[PBE+D3(BJ)] AlAsInSb [P3m1, trigonal], +0.5% uniaxial strain along [11-20]: calculated bandgap = 0.00 eV
[DFT (LDA)] GeSb2SeTe3 [Cm], -1% biaxial strain in the (010) plane (remark: doubtful: the gap is so narrow that the bands may be crossed or inverted): calculated bandgap = 0.07 eV
[rVV10] Pt₂Re₂SeTe₇ [P3m1, trigonal]: calculated bandgap = 0.00 eV
[DFT-PBE] Ba₂O₆SnZr [Fm3̄m, cubic], at 6 GPa: calculated bandgap = 4.59 eV; vs lab value: BaZr0.5Sn0.5O3 (alloy, Pm-3m) at ambient pressure: band gap 4.2 eV (UV-vis diffuse reflectance at room temperature)